DFT results

compound, symmetry, case, method, average volume per atom [Å³/atom], experiment
Ba1 O6 Pb1 Zr2, "Pmm2, No. 25", -1% uniaxial strain parallel to [010], DFT-PBEsol, 14.5, -
O6 Pb2 Sn1 Zr1, "R3m, No. 160", -, PW91, 14.8, -
AuAg2In2, Aea2, at 4 GPa, DFT-PBEsol, 19.7, -
MoPt2-type VPt2, "Immm, No. 71", -, DFT-PBEsol, 14.2, volume = 14.39 Å³/atom (diffraction)
H1 Tl1, "Fm-3m, No. 225", -, DFT-PBEsol, 16.9, -
RbSbP2, Fd-3m, -, DFT-PBEsol, 47.9, -
CuSnO2, P4/nmm, -, PBE+D3(BJ), 14.4, -
Al2 As3 Sc1, "P-6m2, No. 187", -, PET-OMAD-S (machine-learned potential), 18.8, -
Pb1 Te2 Zn1, "P6_3mc, No. 186", -, r2SCAN+rVV10, 32.6, -
In6N2As3Sb, P3m1, -, DFT (LDA), 23.7, -
Al2 O5 Si1, "Cmcm, No. 63", -, PET-OMat-S+D3(BJ) (machine-learned potential), 9.3, Al2 O5 Si1 (P-1): volume = 9.13 Å³/atom (diffraction)
rhombohedral BTO, "R3m, No. 160", under an applied pressure of 4 GPa, PET-MAD-S 1.6 (machine-learned potential), 12.6, BaTiO3 (R3m) at ambient pressure: volume = 12.84 Å³/atom (diffraction)
Bi1 Sb1 Te3, "Immm, No. 71", -, DFT-PBEsol, 31.6, -
C2 Hf1 Ti1, "P4/mmm, No. 123", -, DFT-PBE, 11.3, -
O3 V1 Y1, "P6_3/mmc, No. 194", -, SevenNet-0 (machine-learned potential), 13.2, O3 V1 Y1 (Pnma): volume = 11.14 Å³/atom (diffraction)
Ca2 Cl2 O2 Zn1, "I4/mmm, No. 139", -, PBEsol+D3, 15.6, -